Calculated properties

With optB88-vdW, we obtain for a 2D form of WReSe2S2 (remark: doubtful) a work function of 4.4 eV.
With MS-B86bl, we obtain for the Ag3Cu (11-20) surface (P-6m2, No. 187) (8.4 Å thick film) (remark: doubtful: it includes the strain energy of another functional's geometry) a surface energy of 0.9 J/m2.
With MS0, we obtain for a sheet of TaPtSe3Te (Cm) (3 layers) (remark: doubtful) a work function of 4.3 eV.
With DFT (r2SCAN), we obtain for FeNi4Al3 (Cmmm) (remark: not the ground state; doubtful) a vt (polycrystal) of 3.295 km/s and a θD^el of 484.5 K.
With DFT-PBEsol, we obtain for LaPt4Zn (F-43m, No. 216) a density of electronic states g(E) within roughly 0.4 eV on either side of the Fermi level of 0.411 states/eV per atom.
With HISS+SOC, we obtain for the ordered Mg0.2Cd0.4Zn0.4S (100) surface (Imm2, No. 44) (7.9 Å thick film) an IP of 7.0 eV.
Calculations on the Nb_V defect (6-fold site) in V7Ni6 (R-3m, No. 166) (1 of 28 replaced) with r2SCAN+rVV10 yield a ΔE_sub of 0.7 eV.
With sX-LDA, we obtain for skippenite (Bi2Se2Te) (R-3m) a calculated widest band gap in the vicinity of the Fermi level of 0.958 eV and a calculated ε(lowest unoccupied) − ε(highest occupied) of 0.958 eV. Experiment gives Bi2Se2Te (alloy, R-3m) a band gap of 0.25 eV (ARPES at 10-80 K).
With DD-RSH-CAM, we obtain for LiNbO3-type zinc metagermanate (R3c, No. 161) a calculated band-gap energy of 4.7 eV.
Calculations on Sc5GeTe5 (C2/m, No. 12) with PET-MAD-S 1.6 (machine-learned potential) (remark: without LO-TO splitting) yield a maximum zone-center phonon frequency (no LO-TO splitting) of 233 cm^-1.
Calculations on Ca2Ni4AlSi3 (C222, No. 21) with HISS (remark: doubtful: it relaxed to a cell whose proportions differ from the given one's by over 8%) yield a density of electronic states g(E) within roughly 0.4 eV on either side of the Fermi level of 0.390 states/eV per atom.
With DFT (r2SCAN), we obtain for the SnSi3CGe3 (11-20) surface (R3m, No. 160) (7.6 Å thick film) an EA of 4.8 eV.